At the HSE06 hybrid DFT level, K2LiGaF6 (Fm-3m, #225) shows a theoretical widest gap near the Fermi level of 8.882 eV and a theoretical gap between filled and empty levels of 8.882 eV.
At the r2SCAN+SOC level, Ge substituting for Ga (Ge_Ga) in ordered In0.75Ga0.25P (P-4m2, #115) (sublattice concentration 1/4) shows a theoretical widest gap near the Fermi level of 0.717 eV and a theoretical gap between filled and empty levels of 0.000 eV. When In0.75Ga0.25P (P63mc) is measured, the band gap is 1.6 eV (nanostructure, 10 K, photoluminescence assigned to band-to-band emission).
According to HSE06 hybrid DFT, Zr substituting for Bi (Zr_Bi) (site 2 of 2) in triclinic bismuth orthotantalate (sublattice concentration 1/4) has a theoretical widest gap near the Fermi level of 4.189 eV and a theoretical gap between filled and empty levels of 0.000 eV. Experiment gives undoped BiTaO4 (P-1) a band gap of 3.06 eV (powder, UV-vis diffuse reflectance).
According to vdW-DF-cx, Fe substituting for Pb (Fe_Pb) (3-fold site) in lead tetroxide (P4_2/mbc, #135) (sublattice concentration 1/12) (remark: doubtful: the moment doesn't fit the electron count, so bands are partly filled on this k-mesh) has a theoretical widest gap near the Fermi level of 0.840 eV and a theoretical gap between filled and empty levels of 0.000 eV. In experiments on undoped Pb3O4 (red lead, P42/mbc), the band gap is 2.14 eV.